First-principles data

MgSc3Pd2, (110) film, about 12 Å thick, with Zn for the outermost Mg by DFT-PBEsol => calculated band gap 0.00 eV
cubic AgSbTe2(110) [Fd-3m], 9.0 Å slab by DFT-HSE06 => calculated band gap 0.00 eV; vs lab value: bulk AgSbTe2 (alloy, Fm-3m): band gap 0.3 eV (optical reflectance)
TiMo [Pmmn], (010) surface, 8.9 Å film by BLYP => calculated band gap 0.00 eV
CoPtZn2 [Fm-3m] by DFT-r2SCAN => calculated band gap 0.00 eV
monoclinic HfNb2Sn(010) [P21/m], 3.6 Å slab by SCAN+rVV10 => calculated band gap 0.00 eV
tetragonal FrTl2Cl3(100) [I4/mmm], 4.7 Å slab by DFT-r2SCAN => calculated band gap 4.19 eV
hexagonal MoTe2 [P-6m2], 2D sheet, 1-layer-thick film by TASK => calculated band gap 1.23 eV; vs lab value: MoTe2 (phase not stated): optical gap 1.1 eV (monolayer, approximate optical transition energy)
Ca2CdSi [Fm-3m] by DFT-r2SCAN => calculated band gap 0.00 eV
Pd7Au3 [C2/m], (100) surface, 14.0 Å film by optB88-vdW => calculated band gap 0.00 eV
CsAuSe3 [C2/c], (010) surface, 13.1 Å film by DFT-PBEsol => calculated band gap 1.03 eV
HfPdAu2 [Pmmn], (001) surface, 10.0 Å film by DFT-r2SCAN => calculated band gap 0.00 eV
tetragonal PdZnIn4(101) [P4/mmm], 3.7 Å slab by DFT-HSE06 => calculated band gap 0.00 eV
orthorhombic SnHgMg2S3Te [Imm2] by DFT-HSE06 => calculated band gap 0.00 eV
rhombohedral InGa2BAs4(11-20) [R3m], 9.8 Å slab by DFT-HSE06 => calculated band gap 1.05 eV
MnIrSn [F-43m] by r²SCAN+rVV10 => calculated band gap 0.00 eV
cubic Co4GaSe8(001) [F-43m], 10.0 Å slab by HSEsol => calculated band gap 0.00 eV